Computed values

- Sr2CrTaO6 (P4/mbm), ferromagnetic: DFT-PBEsol maximum atom-resolved spin moment 2.583 Bohr magnetons
- Sr2NiTeO6 (Immm), 120° spin-spiral state: PBEsol+U maximum atom-resolved spin moment 1.805 Bohr magnetons, total energy relative to the ferromagnetically initialised calculation -24.36 meV per Ni atom
- K3MnCl5 (I4/mcm), spins alternating (101) planes: DFT (LDA) maximum atom-resolved spin moment 4.165 Bohr magnetons
- LiRuC2O6 (R-3): rMS-RPBEl maximum atom-resolved spin moment 0.843 Bohr magnetons
- FeTeMoO6 (P21212): DFT-HSE06 (remark: not the ground state) maximum atom-resolved spin moment 3.576 Bohr magnetons
- LuCoGaO4 (Cm): DFT-r2SCAN maximum atom-resolved spin moment 2.518 Bohr magnetons
- V9O17 (P-1): sX-LDA maximum atom-resolved spin moment 1.878 Bohr magnetons
- CuTiO3 (P-1): LDA+U maximum atom-resolved spin moment 0.614 Bohr magnetons
- Sr3CoN3 (Cmcm): N12 maximum atom-resolved spin moment 1.119 Bohr magnetons
- ZnCdMnNbO6 (P1), spins alternating (010) planes: DFT-HSE06 maximum atom-resolved spin moment 3.747 Bohr magnetons
- Cs2LiCrH6 (P-3m1), spins alternating (10-11) planes: vdW-DF2 maximum atom-resolved spin moment 2.674 Bohr magnetons
- Eu3Bi2 (R-3c): DFT-r2SCAN maximum atom-resolved spin moment 6.584 Bohr magnetons
- Cs2CuMnI5Cl (Fmm2), spins up-up-down: PBEsol+U maximum atom-resolved spin moment 3.936 Bohr magnetons, energy relative to the solution from a ferromagnetic initial guess 5.163 meV per Mn atom
- O (P42/mnm), at 1.5 GPa: TASK maximum atom-resolved spin moment 0.841 Bohr magnetons
- MgVBr6 (R-3), +1.5% biaxial strain in the (0001) plane: HSEsol (remark: doubtful: the run may have ended in a false, metastable or unconverged electronic or spin state) maximum atom-resolved spin moment 1.660 Bohr magnetons
- TiVO4 (Pmc21): HSEsol maximum atom-resolved spin moment 0.825 Bohr magnetons
- MnNb2O6 (P42/mnm), using the CuNb2O6 cell parameters: DFT-r2SCAN maximum atom-resolved spin moment 4.197 Bohr magnetons
- CaGdIrPt (Amm2): DFT-HSE06 maximum atom-resolved spin moment 6.908 Bohr magnetons
- Mn2CoAl (F-43m), biaxially strained by +1.5% in the (110) plane, cell otherwise fixed: DFT-HSE06 maximum atom-resolved spin moment 3.755 Bohr magnetons
- FeCuBi2O6 (R3): DFT-PBEsol (remark: not the ground state) maximum atom-resolved spin moment 2.132 Bohr magnetons
- Tl2MnF4 (I4/mmm), using the Cs2MnF4 cell parameters: r2SCAN0 maximum atom-resolved spin moment 4.666 Bohr magnetons
- Ba3ScMn2O9 (P-3m1): DFT-HSE06 maximum atom-resolved spin moment 2.953 Bohr magnetons
- MnSe (P63/mmc): DFT-PBEsol maximum atom-resolved spin moment 3.731 Bohr magnetons
- UPtGa5 (P4/mmm): DFT-PBEsol (remark: doubtful) maximum atom-resolved spin moment 0.668 Bohr magnetons [expt.: ordered moment 0.24 μB (for U, neutron diffraction)]